Computed values

Sr<sub>2</sub>Sn<sub>4</sub>SbAs<sub>3</sub> (No. 8) was studied in r2SCAN, where its highest zone-centre vibration of the computed cell equals 184.8 cm⁻¹ and its energy of mixing from SrSn2Sb2 and SrSn2As2 in the R-3m structure equals 10.70 meV/atom.

chalcopyrite Ga<sub>2</sub>AsP was studied in PBEsol, where its highest zone-centre vibration of the computed cell equals 364.3 cm⁻¹.

Rh2IrCu3 (Amm2) was studied in PET-OMAD-S (machine-learned potential), where its highest zone-centre vibration of the computed cell equals 260.6 cm⁻¹.

Within PBEsol, YSeF (No. 129) is found to have a highest zone-centre vibration of the computed cell of 323.4 cm⁻¹.

Within MACE-MPA-0 (machine-learned potential), NbAuZn<sub>2</sub> (No. 65) (remark: doubtful: it relaxed to a cell whose proportions differ from the given one's by over 8%) is found to have a highest zone-centre vibration of the computed cell of 200.8 cm⁻¹.

NbVF6 (I4/mmm) (+1% uniaxial strain along [110]) was studied in r2SCAN, where its highest zone-centre vibration of the computed cell equals 595.4 cm⁻¹, its largest spin moment on one atom equals 2.256 μB, its energy relative to the unstrained cell equals 1.199 meV/atom and its uniaxial stress, positive in tension equals 2.325 GPa.

Bi<sub>3</sub>SbTe<sub>6</sub> (No. 6) was studied in rVV10, where its highest zone-centre vibration of the computed cell equals 140.9 cm⁻¹ and its energy of mixing from Sb2Te3 and Bi2Te3 in the R-3m structure equals 0.996 meV/atom.

Within rVV10, SnSiSe<sub>4</sub> (No. 2) (remark: doubtful: it relaxed to a cell whose proportions differ from the given one's by over 8%) is found to have a highest zone-centre vibration of the computed cell of 341.1 cm⁻¹.

Within PBEsol, ScRhS (No. 216) is found to have a highest zone-centre vibration of the computed cell of 300.6 cm⁻¹.

Within r2SCAN, SrIn<sub>2</sub>O<sub>4</sub> (No. 11) is found to have a highest zone-centre vibration of the computed cell of 587.0 cm⁻¹.

CaSnPb3S5 (Imm2) was studied in PET-MAD-S 1.6 (machine-learned potential), where its highest zone-centre vibration of the computed cell equals 252.8 cm⁻¹.

SbSeBr (No. 36) was studied in r2SCAN+D3(BJ), where its highest zone-centre vibration of the computed cell equals 220.3 cm⁻¹.

Within MACE-MPA-0+D3(BJ) (machine-learned potential), spinel MgGa<sub>2</sub>O<sub>4</sub> (No. 227) is found to have a highest zone-centre vibration of the computed cell of 674.8 cm⁻¹.

Within PET-OMat-S (machine-learned potential), Cs<sub>2</sub>PbClI<sub>3</sub>Br<sub>2</sub> (No. 42) is found to have a highest zone-centre vibration of the computed cell of 215.2 cm⁻¹.

Within PET-OMat-S (machine-learned potential), MnAl<sub>4</sub> (No. 229) (on the lattice of MnGa4) is found to have a highest zone-centre vibration of the computed cell of 413.1 cm⁻¹.

Sc<sub>2</sub>PdZn (No. 123) was studied in PET-OMat-S (machine-learned potential), where its highest zone-centre vibration of the computed cell equals 250.9 cm⁻¹.

Within HSE06, LiCu2VSe3S (Cm) is found to have a highest zone-centre vibration of the computed cell of 466.4 cm⁻¹ and an energy of mixing from LiCu2VSe4 and LiCu2VS4 in the P-42m structure of -1.493 meV/atom.

Within PBEsol, CdAuAgGeTe4 (I-4) is found to have a highest zone-centre vibration of the computed cell of 203.9 cm⁻¹ and an energy of mixing from Ag2CdGeTe4 and Au2CdGeTe4 in the I-4 structure of 0.100 meV/atom.

RbKCu<sub>2</sub>O<sub>2</sub> (No. 38) was studied in PBEsol, where its highest zone-centre vibration of the computed cell equals 622.8 cm⁻¹ and its energy of mixing from KCuO and RbCuO in the Cmcm structure equals 5.302 meV/atom.

Ga4InAlPAs5 (Pmm2) was studied in HSE06, where its highest zone-centre vibration of the computed cell equals 365.4 cm⁻¹ and its energy of mixing from In2Ga4PAs5 and Al2Ga4PAs5 in the Pmm2 structure equals 5.592 meV/atom.

Within r2SCAN+rVV10, W<sub>4</sub>Se<sub>5</sub>STe<sub>2</sub> (No. 8) is found to have a highest zone-centre vibration of the computed cell of 388.2 cm⁻¹ and an energy of mixing from W2S3Te and W2Se3Te in the Imm2 structure of 4.956 meV/atom.

Cr3Si-type Mo<sub>3</sub>Pt was studied in PBEsol, where its highest zone-centre vibration of the computed cell equals 273.0 cm⁻¹, its Poisson's ratio (Hill average) equals 0.352, its longitudinal speed of sound in a polycrystal equals 5.651 km/s, its transverse speed of sound in a polycrystal equals 2.702 km/s and its elastic Debye temperature equals 365.0 K.

MoWO<sub>6</sub> (No. 35) was studied in PET-MAD-S 1.6 (machine-learned potential), where its highest zone-centre vibration of the computed cell equals 1001 cm⁻¹.

Within PBEsol, Li<sub>3</sub>Tl<sub>2</sub>Br<sub>5</sub> (No. 12) is found to have a highest zone-centre vibration of the computed cell of 344.1 cm⁻¹.

Measurements on YCu (Pm-3m) find a Poisson's ratio of 0.3 (from measured elastic constants). Measurements on YCu (Pnma) find a Debye temperature of 260 K (calorimetric, calorimetry 2-80 K). YCu (Pm-3m) was studied in PBEsol, where its highest zone-centre vibration of the computed cell equals 166.3 cm⁻¹, its Poisson's ratio (Hill average) equals 0.289, its longitudinal speed of sound in a polycrystal equals 4.521 km/s, its transverse speed of sound in a polycrystal equals 2.464 km/s and its elastic Debye temperature equals 301.1 K.

HgCd3STe3 (Amm2) was studied in PBEsol, where its highest zone-centre vibration of the computed cell equals 248.9 cm⁻¹.

Within rVV10, GaAt<sub>3</sub> (No. 12) is found to have a highest zone-centre vibration of the computed cell of 152.2 cm⁻¹.

HfCl<sub>2</sub>I<sub>2</sub> (No. 13) was studied in r2SCAN+D3(BJ), where its highest zone-centre vibration of the computed cell equals 297.4 cm⁻¹.

Within SevenNet-0 (machine-learned potential), InAlTe2 (C2/m) is found to have a highest zone-centre vibration of the computed cell of 228.3 cm⁻¹.

Experiment gives unstrained CaCoOS (P63mc) an ordered moment of 2.72 μB (for Co, 8 K, neutron powder diffraction). CaCoOS (No. 36) (+4.5% shear strain between [010] and [100]) was studied in HSE06, where its highest zone-centre vibration of the computed cell equals 654.4 cm⁻¹, its largest spin moment on one atom equals 2.443 μB, its energy relative to the unstrained cell equals 4.137 meV/atom and its shear stress equals 1.714 GPa.

Within PBEsol, CsI3 (R-3m) is found to have a highest zone-centre vibration of the computed cell of 147.9 cm⁻¹.

NbVBr<sub>6</sub> (No. 139) was studied in r2SCAN (remark: doubtful: the result may have an error that comes from the set-up or the analysis), where its highest zone-centre vibration of the computed cell equals 299.0 cm⁻¹.